DFT results

formula	symmetry	case	expt.	functional	remark	result
Al5InGa2P2As6	Pm	-	-	RPBE+D3	doubtful: it includes the strain energy of another functional's geometry	energy of mixing from In3GaPAs3 and Al3GaPAs3 in the Pm structure 3.214 meV/atom
rhombohedral graphite (C)	No. 166	two-dimensional structure, 4L	-	DFT-LDA	-	cleavage energy 0.14 J/m²
rocksalt PbSe	No. 225	(1 1 0)-oriented surface, slab thickness = 17.5 Å	PbSe (Fm-3m): electron affinity = 4.2 eV	DFT (PBE)	-	electron affinity 3.94 eV
cubic BaTiO3	No. 221	-	Young's modulus = 120 GPa (cubic, ceramic, above Tc), C11 = 214 GPa (cubic), C12 = 140 GPa (cubic), C44 = 119 GPa (cubic); BaTiO3 (P4mm): Poisson's ratio = 0.3 (ceramic, approximate value); BaTiO3 (tetragonal, P4mm): shear modulus = 67 GPa (polycrystal, 293 K, isotropic average from single-crystal data)	r2SCAN meta-GGA	-	shear modulus (Hill average) 119.9 GPa; Young's modulus (Hill average) 294.9 GPa; elastic constant C11 319.0 GPa; elastic constant C12 113.6 GPa; elastic constant C44 132.9 GPa; Poisson's ratio (Hill average) 0.230
Mg2Zn3S4Se	No. 160	neutral sulfur-on-selenium antisite, 40-site supercell, all Δμ = 0 relative to the elemental phases	-	DFT (PBEsol)	-	defect formation energy -0.54 eV
Li2ZnSi3	No. 156	(11-20)-oriented surface, slab thickness = 4.1 Å	-	PET-OMat-S (machine-learned potential)	-	surface energy 0.73 J/m²
Al2NP	No. 156	-	-	DFT (PBE)	doubtful	shear modulus (Hill average) 56.43 GPa; Young's modulus (Hill average) 144.8 GPa; elastic constant C11 178.7 GPa; elastic constant C12 75.88 GPa; elastic constant C13 64.00 GPa; elastic constant C33 241.9 GPa
InGa2Al2Sb2As3	No. 8	-	-	SevenNet-l3i5 (machine-learned potential)	-	shear modulus (Hill average) 23.22 GPa; Young's modulus (Hill average) 60.60 GPa; highest zone-centre vibration of the computed cell 322.3 cm⁻¹; energy of mixing from InGa2Al2Sb5 and InGa2Al2As5 in the Cm structure 10.91 meV/atom
Pt2GeSi	Pmn21	(100) surface, 5.4 Å film	-	PBEsol+SOC	-	density of states within about 0.2 eV of the Fermi level 0.479 states/eV per atom
CoNiSi4	No. 123	(1 0 1)-oriented surface, slab thickness = 6.2 Å	-	DFT-LDA	doubtful	density of states within about 0.2 eV of the Fermi level 0.230 states/eV per atom
TiVSi4	No. 22	(1 1 0)-oriented surface, slab thickness = 6.1 Å	-	DFT (PBE)	-	mean distance to the nearest neighbour 2.443 Å; distance between the film's outermost nuclei 5.379 Å; shortest distance between two atoms 2.381 Å
Hf3ZrO8	No. 25	-	-	HSE06 hybrid DFT	-	theoretical widest gap near the Fermi level 6.139 eV; theoretical gap between filled and empty levels 6.139 eV
GeSe2	No. 43	-	GeSe2 (phase not stated): formation enthalpy = -93.2 kJ/mol (single crystal, 298.15 K, mean of two discrepant calorimetric methods, uncertainty 12 kJ/mol, fluorine combustion)	PET-OMat-S (machine-learned potential)	-	energy of formation -0.27 eV per atom
WMoS3Se	No. 8	neutral molybdenum vacancy, 36-atom host supercell	-	r2SCAN+rVV10	-	net spin moment of the cell 0.019 μB; largest spin moment on one atom 0.005 μB
half-Heusler TiPtGe	No. 216	(1 1 0)-oriented surface, slab thickness = 8.3 Å	-	DFT-LDA	-	surface energy 2.28 J/m²
Y2Sc3N5	R-3m	neutral Y interstitial, 30-atom cell	-	DFT (PBEsol)	-	largest shift of a host atom 0.506 Å
CaZn3F8	No. 221	-	-	r2SCAN meta-GGA	-	mean electron mass 0.45 electron masses
Ge5C3	No. 215	-	-	DFT (PBE)	-	transverse speed of sound in a polycrystal 4.089 km/s; elastic Debye temperature 547.0 K
Nb2CTe	No. 44	(1 0 0)-oriented surface, slab thickness = 8.0 Å	-	DFT (PBE)	-	surface energy 0.95 J/m²
Sc4AlN5	No. 139	-	-	SevenNet-0 (machine-learned potential)	-	energy of formation -1.76 eV per atom
zincblende SnGe	-	-	-	GFN1-xTB (tight binding)	-	bulk modulus 65 GPa
Mg7V	No. 225	sodium on the magnesium site (next to 12 Mg), doped with 14.3% sodium	-	DFT (PBE)	not the ground state	lattice constant a 8.929 Å; mean distance from the doped site to its 12 nearest neighbours 3.157 Å; change in volume per atom 3.130 %
Sn4P4IBr3	No. 1	-	-	DFT (PBEsol)	-	energy of mixing from SnPI and SnPBr in the Cm structure 2.294 meV/atom
SrPbCuO3	No. 44	-	-	DFT (PBEsol)	-	volume 14.5 Å³ per atom
MgIn5	-	(10-10) film, about 10 Å thick ({11-20} on the underlying hexagonal axes), with Cd for the outermost In	-	DFT-LDA	-	theoretical band gap 0.00 eV
beta-SiC	-	(1 1 0)-oriented surface, H-capped slab of thickness 9.2 Å	bulk SiC (cubic, F-43m): smallest direct gap = 6.0 eV (300 K)	DFT (PBE)	-	theoretical smallest direct gap 2.017 eV
In2AlAs3	No. 119	neutral indium vacancy, 30-atom host supercell	-	DFT (PBE)	-	net spin moment of the cell 0.973 μB; largest spin moment on one atom 0.074 μB
hexagonal WSi2	P6422	(0001) surface, 6.6 Å film	-	rVV10	doubtful: it includes the strain energy of another functional's geometry	surface energy 2.12 J/m²
L10 CuPd	-	-	-	r2SCAN meta-GGA	doubtful: the cell and its end members may not have kept one structure	energy of mixing from Pd and Cu in the Fm-3m structure -125.2 meV/atom
PtIn2	No. 225	magnesium on the indium site, doped with 25% magnesium	-	DFT (PBEsol)	-	lattice constant a 6.328 Å; mean distance from the doped site to its 4 nearest neighbours 2.742 Å; change in volume per atom -1.498 %
NaBiF4	No. 166	cadmium on the bismuth site, site fraction 1/4	-	DFT-LDA	-	substitution energy 2.48 eV
rutile RuO2	-	-	volume = 10.45 Å³/atom (diffraction)	LAK	-	volume 10.8 Å³ per atom